First-principles data

formula; space group; system; functional; remark; result; experimental value
τ-MnAl; P4/mmm; -; PBEsol+DMFT; -; "maximum PM-phase persistent d-shell moment 2.503 μB; highest instantaneous on-site magnetic moment of the d electrons 2.925 μB"; -
ZrSe2I2; -; P_Se (site 1 of 2) in a sheet, 1/12 substitution; PBEsol; -; "total spin magnetic moment of the cell 1 μB; maximum atom-resolved spin moment 0.176 μB"; -
heterogenite (HCoO2); No. 166; neutral v_H, 64-atom supercell, referenced to the pure elements; r2SCAN; doubtful: the cell's symmetry or starting geometry may have kept it from a lower structure; formation energy 1.9 eV; -
CrPt5As; No. 123; -; r2SCAN; -; "N(E) within ~0.4 eV of E_F 0.700 states/eV per atom; electron spin polarization in an energy window around E_F 62.79 %; maximum atom-resolved spin moment 3.392 μB"; -
NaLiCuF6; P312; (11-20) surface, 10.1 Å film; r2SCAN+D3(BJ)-ATM; -; net magnetization 0.2 μ_B/atom; -
Hf2Ni2AlSb; No. 122; -; PBEsol; without LO-TO splitting; top zone-centre optical mode 325 1/cm; -
Ir2PtNiAl4; P4mm; Co substituting for Ir (8-fold site), 1 in 8; r2SCAN; -; N(E) within ~0.4 eV of E_F 0.294 states/eV per atom; -
FePd3Cu; No. 63; (100) face, slab thickness = 3.9 Å; r2SCAN+rVV10; -; net magnetization 0.9 μ_B/atom; -
Sc4SbS2; No. 63; -; PBEsol; -; cell volume per atom 20 A^3/atom; -
ScIrGa2; No. 11; (001) face, slab thickness = 4.8 Å; WC; -; N(E) within ~0.2 eV of E_F 0.669 states/eV per atom; -
Zr8Au; I4/mmm; (001) surface, 8.4 Å film; r2SCAN+SOC; -; E_vac − E_F 3.6 eV; -
FeCl3; P1; -; r2SCAN+D3(BJ); -; maximum atom-resolved spin moment 3.840 μB; FeCl3 (R-3): ordered moment = 4.3 μB (for Fe, 4.2 K, neutron diffraction)